First-principles data

NbMoW2S4Se4 (P-6m2, no. 187) by r2SCAN+rVV10 -> volume 19.7 Å³/atom
KLuTi2O6 (Amm2) by MACE-MPA-0 (machine-learned potential) -> volume 12.1 Å³/atom
HfSSe (P2/m, no. 10), +1% uniaxial strain along [001] by PET-OMat-S+D3(BJ) (machine-learned potential) -> volume 23.1 Å³/atom
Ta2VC3 (I4/mmm), +0.75% biaxial strain in the (001) plane by PBE -> volume 10.7 Å³/atom
AgCu2I3 (I-4m2, no. 119) by GFN1-xTB (tight binding) -> volume 31.6 Å³/atom
Ba2ZrHfO6 (P4/mmm, no. 123) by MACE-MPA-0 (machine-learned potential) -> volume 15.1 Å³/atom
TiCoSi (Pnma, no. 62) by PET-OMAD-S (machine-learned potential) -> volume 12.6 Å³/atom
NiAs-type TiS by SevenNet-l3i5 (machine-learned potential) -> volume 14.8 Å³/atom; vs observed: volume = 15.18 Å³/atom (diffraction)
NaFeHf2F11 (C2/m, no. 12) by PBE+U -> volume 14.7 Å³/atom
delafossite CuInO2 (R-3m, no. 166), +2.25% biaxial strain in the (11-20) plane by PW91 -> volume 14.6 Å³/atom; vs observed: unstrained CuInO2 (R-3m): volume = 13.60 Å³/atom (diffraction)
InB2N2Sb (P3m1, no. 156), at 6 GPa by r2SCAN+rVV10 -> volume 11.5 Å³/atom
Ga4SbAs2P (P-42m, no. 111) by PBE -> volume 24.5 Å³/atom